DFT results

compound & space group & case & experiment & theory & remark & result \\
\hline
Hf1 Mo1 O5 & Pm, monoclinic & - & - & GW (G0W0@PBE) & - & calculated band gap E$_g$ 1.83 eV \\
AgLaNCl & R3m & +1% biaxial strain in the (0001) plane & - & DFT-LDA & - & volume per atom 19.4 Å³/atom \\
HfCrNbN3 & I4mm & - & - & LAK & doubtful: it includes the strain energy of another functional's geometry & E$_{form}$ -1.19 eV atom⁻¹ \\
Br1 Mo1 N1 & Cmmm, orthorhombic & at 6 gigapascals & - & DFT (PBE) & - & near-Fermi-level density of states (DOS, window half-width ≈ 0.2 eV) 0.714 states/eV per atom \\
Ag1 Co1 O4 Sn1 & Imma, orthorhombic & - & - & PBE+U & - & volume per atom 12.2 Å³/atom \\
TiIn & P4/mmm & - & - & r2SCAN meta-GGA & - & ρ 7.114 g/cm³; average nearest-neighbour interatomic distance 2.983 Å; lattice parameter a 2.983 Å; unit-cell edge length c 4.268 Å; ⟨d$_{NN}$⟩ (In site, 12-fold coordination) 2.995 Å \\
potassium strontium orthovanadate & Pnma, orthorhombic & - & volume 15.30 Å³/atom (diffraction) & PET-OMAD-S (machine-learned potential) & - & volume per atom 15.2 Å³/atom \\
TaMoN2 & P-6m2 & - & - & MACE-MPA-0 (machine-learned potential) & - & shear modulus (VRH average) 147.1 GPa; aggregate Young's modulus Y (VRH) 390.9 GPa; stiffness matrix element C11 579.8 GPa; stiffness matrix element C12 265.5 GPa; stiffness matrix element C13 247.8 GPa; stiffness matrix element C33 757.3 GPa \\